According to DFT-r2SCAN, tetragonal MnTe (manganese(II) telluride) (space group #119) has a net moment of 0.0 μB/atom.
At the DFT (LDA) level, rhombohedral TlAgMnSnBr$_6$ (space group #146) shows a net moment of 0.5 μB/atom.
According to DFT-HSE06, monoclinic TaNO (space group #12) (-1.6% biaxial strain parallel to (100)) has a volume of 13 Å³/atom. Experiment gives unstrained TaNO (C2/m) a volume of 13.51 Å³/atom (diffraction).
At the PET-OMat-S (machine-learned potential) level, cubic InVF$_6$ (space group #225) shows a longitudinal speed of sound in a polycrystal of 6.471 km/s, a transverse speed of sound in a polycrystal of 3.394 km/s and an elastic Debye temperature of 440.9 K.